Calculated properties

formula & space group & case & theory & result & lab value \\
\hline
perovskite Ti$_3$AlC & - & - & DFT-PBEsol & a 4.141 Å; mass density 4.269 g/cm³; average nearest-neighbor distance 2.242 Å; d$_{min}$(C–first shell) 2.071 Å; maximum first-shell C–neighbour separation r$_{max}$ 2.071 Å & a = 4.15 Å (ordered fcc) \\
trigonal HfTa$_5$C$_6$ & P-3m1 & -1.2% uniaxial strain along [0001] & DFT-PBEsol & a 3.169 Å; cell length c 15.29 Å; mass density 14.43 g/cm³; average nearest-neighbor distance 2.223 Å; d$_{min}$(C–first shell) 2.217 Å; maximum first-shell C–neighbour separation r$_{max}$ 2.271 Å & - \\
AgAl3 & Cmmm & +1.6% uniaxial strain along [010] & DFT-PBEsol & a 5.614 Å; length of lattice vector b 8.131 Å; cell length c 2.877 Å; mass density 4.774 g/cm³; average nearest-neighbor distance 2.807 Å; d$_{min}$(Al–first shell) 2.807 Å & - \\
delta-MoN & P63mc & - & PBE+D3(BJ) & a 5.691 Å; cell length c 5.624 Å; mass density 9.261 g/cm³; average nearest-neighbor distance 2.134 Å; minimum nearest-neighbour distance for Mo 2.119 Å & a = 5.737, c = 5.619 Å (diffraction); MoN (hexagonal): density 9.2 g/cm³ (298 K) \\
orthorhombic W$_2$MoSi$_6$ & C222 & at 16 GPa & DFT-PBEsol & a 4.480 Å; length of lattice vector b 7.767 Å; cell length c 6.473 Å; mass density 9.322 g/cm³; average nearest-neighbor distance 2.507 Å; d$_{min}$(Mo–first shell) 2.515 Å & - \\
rhombohedral cadmium metal & R-3m & - & DFT-PBEsol & a 3.207 Å; cell length c 7.110 Å; mass density 8.845 g/cm³; average nearest-neighbor distance 3.007 Å & Cd (hcp, P63/mmc): density 8.64 g/cm³ (293 K) \\
monoclinic Ta$_3$VO$_{10}$ & Pm & -3% biaxial strain in the (001) plane & DFT-r2SCAN & a 3.776 Å; length of lattice vector b 3.676 Å; cell length c 13.05 Å; mass density 6.911 g/cm³; average nearest-neighbor distance 1.846 Å; d$_{min}$(O–first shell) 1.615 Å & - \\
β-iron monoboride & Pnma & - & DFT-PBE & a 5.409 Å; length of lattice vector b 2.945 Å; cell length c 3.991 Å; mass density 6.963 g/cm³; average nearest-neighbor distance 1.963 Å & a = 5.502, b = 2.948, c = 4.06 Å (300 K, diffraction, on the paper's own axes), density 6.75 g/cm³ \\